Computed values

Crystal & Symmetry & System & Functional & Remark & Result & expt. \\
\hline
HfPd$_{8}$Al$_{2}$ & Immm & (001)-oriented surface, t$_{film}$ = 18.2 Å & HSEsol & - & calculated bandgap 0.00 eV & - \\
Ti2Pd & - & (101) film, about 12 Å thick, with Bi for the outermost Ti & HSE06 & - & calculated bandgap 0.00 eV & - \\
Cs2GeI4 & I4/mmm & (100) surface, 5.8 Å film & HSE06 & - & surface formation energy 0.08 J/m^2 & - \\
Al$_{6}$N$_{4}$AsP & Cm & - & r2SCAN & - & aggregate shear-wave velocity V$_{S}$ 5.061 km s⁻¹; elastic Debye temperature θ$_{D}$ 709.0 K & - \\
SrH$_{2}$S$_{2}$ & P$\bar{3}$m1 & ultrathin sheet, 2 monolayers & rVV10 & - & ionisation energy 5.33 eV & - \\
Sc$_{2}$RuZn$_{4}$ & P4/nmm & $\mathrm{Ga_{Zn}}$, 1 out of 16 & BEEF-vdW & - & density of electronic states g(E) within roughly 0.4 eV on either side of the Fermi level 0.349 states/eV per atom & - \\
Zr$_{8}$CN$_{7}$ & P4/mmm & $\mathrm{Va_{N}}^{0}$ (site 1 of 4), 32-atom cell, chemical potentials of the pure elements & PBEsol & - & formation energy 3.60 eV & - \\
TiRuRhAl & F$\bar{4}$3m & - & PBEsol & - & E$_{form}$ -0.96 eV per atom & - \\
NbRh & P4/mmm & $\mathrm{Li_{Nb}}$, 1 out of 16 & HSE06 & doubtful & substitution energy E$_{sub}$ 0.66 eV & - \\
rocksalt RaO & - & (110)-oriented surface, t$_{film}$ = 4.0 Å & HSE06 & - & calculated bandgap 2.53 eV & - \\
SrMg$_{2}$In$_{6}$ & Immm & - & PBEsol & - & atomic volume 27.0 Å3/atom & - \\
L21 VNi$_{2}$Al & - & $\mathrm{Sn_{Al}}$, 1 out of 8 & GAM & - & substitution energy E$_{sub}$ 0.47 eV & - \\
Ba$_{2}$InGa$_{3}$Ge$_{4}$ & P$\bar{4}$m2 & $\mathrm{In_{Ge}}^{0}$ (site 3 of 3), 30-atom simulation cell & r2SCAN & - & mean radial displacement of the defect's first coordination shell (positive outward) 0.063 Å; maximum host-atom displacement 0.092 Å & - \\
W$_{2}$MoCrN$_{4}$ & P$\bar{6}$m2 & - & SevenNet-0 (machine-learned potential) & - & atomic volume 10.1 Å3/atom & - \\
TaMnNiRh$_{5}$ & Pmmm & - & r2SCAN & - & density of electronic states g(E) within roughly 0.4 eV on either side of the Fermi level 0.879 states/eV per atom; near-E$_{F}$ spin polarization 14.15 %; largest atomic spin magnetic moment 3.873 Bohr magnetons; energy of mixing ΔE$_{mix}$ (reference states: TaMnRh$_{6}$ and TaMnNi$_{6}$, both in space group P4/mmm) 2.677 meV per atom & - \\
Ti2Sn3S6Se4 & C2/m & sheet, 1 layer & rVV10 & - & mean nearest-neighbor separation 2.532 Å; vertical distance between the top and bottom atoms 3.375 Å; a-axis length 3.655 Å; unit-cell parameter b 16.35 Å & - \\
CoAl$_{3}$ & P6$_{3}$/mmc & $\mathrm{Va_{Co}}^{0}$, supercell size: 32 atoms, chemical potential limit: Al-rich & AM05 & doubtful: it includes the strain energy of another functional's geometry & formation energy 1.43 eV & - \\
ordered Sn$_{0.125}$Ge$_{0.875}$Se & Cm & - & r2SCAN+rVV10 & - & energy of mixing ΔE$_{mix}$ (reference states: SnSe and GeSe, both in space group Pnma) 3.500 meV per atom & - \\
ThCd$_{2}$ & P6/mmm & (10$\bar{1}$1)-oriented surface, t$_{film}$ = 8.0 Å & r2SCAN+SOC & - & E$_{vac}$ − E$_{F}$ 3.59 eV & - \\
Cu$_{4}$NiSi$_{2}$S$_{7}$ & P1 & $\mathrm{Zn_{Cu}}$ (site 2 of 2), 1 out of 8 & PBEsol & - & a-axis length 5.218 Å; unit-cell parameter b 6.260 Å; lattice constant c 8.112 Å; mean distance between the dopant and its 4 nearest neighbours 2.319 Å; volume change per atom 0.939 % & - \\
TaRu$_{2}$Fe & Fm$\bar{3}$m & (110)-oriented surface, t$_{film}$ = 6.5 Å & r2SCAN & - & density of electronic states g(E) within roughly 0.2 eV on either side of the Fermi level 0.675 states/eV per atom; near-E$_{F}$ spin polarization -17.03 %; largest atomic spin magnetic moment 3.383 Bohr magnetons & - \\
wolframite-type GaTaO$_{4}$ & P2/c & $\mathrm{Hg_{Ga}}$, 1 out of 4 & PBEsol & doubtful: the moment doesn't fit the electron count, so bands are partly filled on this k-mesh & calculated largest energy gap near the Fermi level 2.793 eV; calculated E$_{LUMO}$ − E$_{HOMO}$ 0.000 eV & undoped GaTaO4 (P2/c): band gap = 4.61 eV (powder, diffuse reflectance) \\
CdZn$_{7}$S$_{6}$Te$_{2}$ & Cm & $\mathrm{Sb_{Te}}$ (next to 1 Cd and 3 Zn), 1 out of 4 & r2SCAN & - & a-axis length 13.93 Å; unit-cell parameter b 7.779 Å; lattice constant c 6.584 Å; mean distance between the dopant and its 4 nearest neighbours 2.568 Å; volume change per atom -0.312 % & - \\
Ga4AlAsSb4 & R3m & - & r2SCAN & - & density of electronic states g(E) within roughly 0.4 eV on either side of the Fermi level 0.043 states/eV per atom & - \\